Simulation summary

Crystal	Symmetry	System	Functional	Remark	Result	experiment
Al3 Cu1 In2 O8	Cm	(001) in-plane biaxial strain of -1.6%	PBE	-	mean atomic volume 11.2 Å^3/atom	-
InAlSb2	R3m	-0.75% biaxial strain in the (0001) plane	SCAN	-	hole effective mass (harmonic mean over directions) 0.094 mₑ; energy difference ΔE with respect to the unstrained lattice 1.375 meV per atom; mean biaxial stress (tension positive) -0.817 GPa	-
γ′-Fe4C	Pm-3m	+3% biaxial strain in the (001) plane	LDA	doubtful: it includes the strain energy of another functional's geometry	energy difference ΔE with respect to the unstrained lattice 54.61 meV per atom	-
Ba2SrTi3O9	Cmmm	-	MACE-MPA-0 (machine-learned potential)	without LO-TO splitting	highest phonon wavenumber at q = 0 (without LO–TO splitting) 733 cm⁻¹	-
S4 Sn1 V1	P-3m1	under uniaxial strain of +2% in the [1-100] direction	LDA	-	mean atomic volume 18.9 Å^3/atom	-
ordered W0.5Mo0.5O3	-	2D sheet	SCAN	-	calculated minimum vertical band gap 2.579 eV	-
ordered Cs1.5K0.5AgSb	Pm	(001) in-plane biaxial strain of -1.5%	PBE	-	lattice parameter along the a axis 6.827 Å; lattice constant b 6.696 Å; unit-cell parameter c 7.567 Å; D_calc 4.490 g/cm^3; avg. NN distance rNN 3.288 Å; minimum first-shell distance around Cs 3.822 Å	-
Co3Ag3Sb2	P4mm	-	PW91	-	calculated VBM–CBM gap 0.00 eV	-
Pd2CuSn	P-6m2	-	PBEsol	-	formation energy from the elements -0.14 eV per atom	-
Au1 Cl4 Na3	I4/mmm	fixed Ag3AuCl4 cell	PBE	doubtful: it relaxed to a cell whose proportions differ from the given one's by over 8%	calculated minimum vertical band gap 2.130 eV	-
Pt2Mo-type VNi2	Immm	-2% uniaxial strain along [100]	PBEsol	-	mean atomic volume 10.9 Å^3/atom	unstrained VNi2 (Immm): volume 11.57 Å³/atom (diffraction)
Cs2 I6 Te1	Fm-3m	[110]–[001] shear strain: +1.2%	PBEsol+D3(BJ)+SOC	-	calculated minimum vertical band gap 1.156 eV	-
ordered Mg1.5Zn0.5SiO4	R-3m	-	PBEsol+D3(BJ)	-	hole effective mass (harmonic mean over directions) 1.364 mₑ	-
H3 O3 Pr1	P6_3/m	-	PBE	-	mean atomic volume 9.9 Å^3/atom	-
orthorhombic CsAlH4	-	-	PBE	-	ΔE (vs. I-4m2 phase) -38.98 meV per atom	-
ordered Hf0.5Zr0.5S2	P2/m	-	PBE+D3(BJ)	-	formation energy from the elements -1.68 eV per atom	-
Sc3YN	Pm-3m	-	PET-OMat-S (machine-learned potential)	-	incompressibility 70 GPa	-
ordered Mg0.5Zn0.5Se	P3m1	(0001) in-plane biaxial strain of +2.4%	PBE	-	energy difference ΔE with respect to the unstrained lattice 7.809 meV per atom; mean biaxial stress (tension positive) 2.074 GPa	-
6H-ZnS	-	(0001) in-plane biaxial strain of +1.6%	PET-OMat-S (machine-learned potential)	-	energy difference ΔE with respect to the unstrained lattice 4.682 meV per atom; mean biaxial stress (tension positive) 2.265 GPa	-
cubic PbTiO3	Pm-3m	-	PBEsol	-	mean atomic volume 12.0 Å^3/atom	PbTiO3 (P4mm): volume 12.63 Å³/atom (diffraction)
ordered Hf0.5Zr0.5SnO4	Pmmm	-	optB88-vdW	-	mean atomic volume 12.7 Å^3/atom	-
Br1 Hg1	I4/mmm	-	HSE06	-	calculated minimum vertical band gap 3.389 eV	-
TaVO5	P2/m	-	PBEsol	-	formation energy from the elements -2.53 eV per atom	-
Mg3ZnSe4	P-43m	-	AM05	without LO-TO splitting	highest phonon wavenumber at q = 0 (without LO–TO splitting) 319 cm⁻¹	-
ordered Mg0.5Zn0.5O	R-3m	under uniaxial strain of +1.5% in the [0001] direction	PBE	without LO-TO splitting	highest phonon wavenumber at q = 0 (without LO–TO splitting) 515 cm⁻¹	-
Co1 Si2 Sr1	I4/mmm	pressurized to 4 GPa	MACE-MPA-0 (machine-learned potential)	-	mean atomic volume 19.3 Å^3/atom	-
Cl1 O1 V1	-	2D sheet, under an in-plane biaxial strain of +2%	r2SCAN+rVV10	-	magnetic moment 0.67 μB/atom	-
ordered In0.5Al0.5N	P3m1	pressurized to 20 GPa	PBEsol	doubtful	static εr 9.5	-
Zr2InB	P63/mmc	-	MACE-MPA-0 (machine-learned potential)	-	mean atomic volume 19.3 Å^3/atom	-
Ta2 Ti1	Fd-3m	-	MACE-MPA-0 (machine-learned potential)	-	mean atomic volume 19.2 Å^3/atom	-
Ga1 N3 Sc2	P-3m1	-	PBE	-	formation energy from the elements -1.26 eV per atom	-
CrPCl	-	sheet, +2% uniaxial strain in its plane, at right angles to a shortest lattice vector	PBEsol	doubtful	EA 5.39 eV	-